First-principles data

Q: What does MACE-MPA-0 (machine-learned potential) give for Sc2SrSnO6 (R3) (remark: without LO-TO splitting)?
A: The ω_max(Γ) is 637 1/cm.

Task: estimate the r²SCAN result for TiGeO4 (F-43m) (at 3 GPa) (remark: without LO-TO splitting).
Answer: ω_max(Γ) 1084 1/cm

Q: What does EAM (force field) give for hexagonal CoPd (P-6m2) (+1.5% uniaxial strain along [0001]) (remark: without LO-TO splitting)?
A: The ω_max(Γ) is 250 1/cm.

Q: What does PET-OMat-S (machine-learned potential) give for monoclinic V3CrO8 (C2/m) (remark: without LO-TO splitting)?
A: The ω_max(Γ) is 631 1/cm.

Experiment gives C (Fmmm) a highest zone-centre phonon of 1584 cm⁻¹ (nanostructure, Raman).
Q: What does GFN1-xTB (tight binding) give for C (Fmmm) (-1% uniaxial strain along [100]) (remark: without LO-TO splitting)?
A: The ω_max(Γ) is 1524 1/cm.

Task: estimate the PBEsol result for a nanosheet of WS2 (remark: without LO-TO splitting).
Answer: ω_max(Γ) 441 1/cm

Q: What does PET-OMat-S (machine-learned potential) give for monoclinic BiVSe4 (P21/m) (started as P21) (remark: without LO-TO splitting)?
A: The ω_max(Γ) is 378 1/cm.

In experiments on Mg2Sn (Fm-3m), the highest zone-centre phonon is 221 cm⁻¹ (antifluorite, ceramic, 300 K, Raman spectroscopy).
Q: What does LDA give for cubic Mg2Sn (remark: without LO-TO splitting)?
A: The ω_max(Γ) is 221 1/cm.

Measurements on unstrained ZrO2 (tetragonal, P42/nmc) find a highest zone-centre phonon of 648 cm⁻¹ (powder, Raman spectroscopy).
Task: estimate the PBEsol result for tetragonal ZrO2 (+1.2% uniaxial strain along [001]) (remark: without LO-TO splitting).
Answer: ω_max(Γ) 639 1/cm

Task: estimate the PBE result for hexagonal TiSiC2 (P63mc) (-0.8% biaxial strain in the (11-20) plane) (remark: without LO-TO splitting).
Answer: ω_max(Γ) 796 1/cm

Q: What does PBEsol give for tetragonal YbPd2Pb2 (I4/mmm) (remark: without LO-TO splitting)?
A: The ω_max(Γ) is 170 1/cm.

Q: What does MACE-MPA-0 (machine-learned potential) give for CaSc2ZrO6 (R32) (remark: without LO-TO splitting)?
A: The ω_max(Γ) is 690 1/cm.

Task: estimate the PBE result for trigonal In2Ga3AlSb6 (P3m1) (remark: without LO-TO splitting).
Answer: ω_max(Γ) 305 1/cm

Task: estimate the PBEsol result for GeSi2 (I-4m2) (+0.5% biaxial strain in the (001) plane) (remark: without LO-TO splitting).
Answer: ω_max(Γ) 475 1/cm

Q: What does CHGNet 0.3.0 (machine-learned potential) give for tetragonal AlAsO4 (I-4) (remark: without LO-TO splitting)?
A: The ω_max(Γ) is 887 1/cm.

As measured, PbTiO3 (tetragonal perovskite, P4mm) has a highest zone-centre phonon of 626.8 cm⁻¹ (ceramic, 300 K, unpolarised Raman).
Task: estimate the CHGNet 0.3.0 (machine-learned potential) result for cubic PbTiO3 (Pm-3m) (remark: without LO-TO splitting).
Answer: ω_max(Γ) 392 1/cm

Q: What does SevenNet-l3i5 (machine-learned potential) give for orthorhombic YSc2N3 (Immm) (+1% uniaxial strain along [100]) (remark: without LO-TO splitting)?
A: The ω_max(Γ) is 547 1/cm.

Q: What does PBE give for a sheet of ZrTe2 (+1% uniaxial strain along a shortest lattice vector) (remark: without LO-TO splitting)?
A: The ω_max(Γ) is 209 1/cm.

Task: estimate the GFN1-xTB (tight binding) result for rhombohedral In2Ga2N3As (R3m) (remark: doubtful: it relaxed to a cell whose proportions differ from the given one's by over 8%; without LO-TO splitting).
Answer: ω_max(Γ) 450 1/cm

Task: estimate the PBEsol result for MgCd (Pm-3m) (remark: without LO-TO splitting).
Answer: ω_max(Γ) 184 1/cm

Task: estimate the PET-OMAD-S (machine-learned potential) result for wurtzite AlP (remark: without LO-TO splitting).
Answer: ω_max(Γ) 432 1/cm

Task: estimate the PBEsol result for tetragonal InBP2 (P-4m2) (remark: without LO-TO splitting).
Answer: ω_max(Γ) 637 1/cm

Task: estimate the LDA result for tetragonal Ga3AlSb4 (P-4m2) (remark: without LO-TO splitting).
Answer: ω_max(Γ) 338 1/cm

Q: What does AM05 give for a nanosheet of GaSe (remark: without LO-TO splitting)?
A: The ω_max(Γ) is 305 1/cm.